DFT results

Task: estimate the WC result for TiRuCN (space group P3m1, trigonal) (using the TiNbCN cell parameters).
Answer: density of states within about 0.2 eV of the Fermi level 0.480 states/eV per atom and mean Fermi velocity 3.255 10⁵ m/s

Task: estimate the SCAN result for YC$_6$ (space group Pm$\bar{3}$m, cubic) (using the YB$_6$ cell parameters).
Answer: density of states within about 0.2 eV of the Fermi level 0.290 states/eV per atom

Q: What does DFT-r2SCAN give for HfTiN$_2$ (space group P$\bar{6}$m2, hexagonal) (using the HfZrN$_2$ cell parameters)?
A: The lowest optical phonon at the zone centre (negative if imaginary) is 139.8 cm⁻¹, the resistivity from phonons at 300 K (in the basal plane) is 81.44 μΩ cm, the resistivity from phonons at 300 K (along c) is 32.68 μΩ cm, the electron-phonon coupling constant λ is 0.652 and the electrons' mean free path at 300 K is 3.578 nm.

Task: estimate the DFT-PBEsol result for WMoSi (space group R3m, rhombohedral).
Answer: lowest optical phonon at the zone centre (negative if imaginary) 54.26 cm⁻¹

Task: estimate the DFT-r2SCAN result for α-Zr (space group P6$_3$/mmc, hexagonal) (biaxially strained by -1% in the (0001) plane).
Answer: volume 23 Å³/atom
In the lab, unstrained Zr (P63/mmc) shows a volume of 23.28 Å³/atom (diffraction).

Q: What does DFT (LDA) give for LaYRu$_4$Si$_4$ (space group Cmmm, orthorhombic)?
A: The volume is 16 Å³/atom.

Task: estimate the DFT-PBEsol result for Ba2RuTaO6 (space group Fm-3m).
Answer: density of states within about 0.2 eV of the Fermi level 0.352 states/eV per atom, spin polarisation near the Fermi level -74.48 %, shear modulus (Hill average) 96.23 GPa, Young's modulus (Hill average) 246.7 GPa, largest spin moment on one atom 0.733 μB and Poisson's ratio (Hill average) 0.282

Q: What does DFT-PBEsol give for 3R-CuInO$_2$?
A: The shear modulus (Hill average) is 37.27 GPa, the Young's modulus (Hill average) is 102.5 GPa, the elastic constant C11 is 179.8 GPa, the elastic constant C12 is 78.69 GPa and the elastic constant C13 is 109.6 GPa.

Q: What does DFT-PBEsol give for ZrHfC$_2$ (space group P4/mmm, tetragonal) (using the ZrTaC$_2$ cell parameters)?
A: The mean distance to the nearest neighbour is 2.265 Å and the mean distance from the Hf site to its 6 nearest neighbours is 2.273 Å.

Task: estimate the DFT-PBE result for InScAl2N4 (space group R-3m) (remark: doubtful: it includes the strain energy of another functional's geometry).
Answer: energy of formation -0.9 eV/atom

Task: estimate the SCAN result for B2 LuZn.
Answer: density of states within about 0.2 eV of the Fermi level 0.678 states/eV per atom and mean Fermi velocity 4.987 10⁵ m/s

Q: What does PET-OMAD-S (machine-learned potential) give for TaTiAl6 (space group Cmmm)?
A: The bulk modulus is 113 GPa.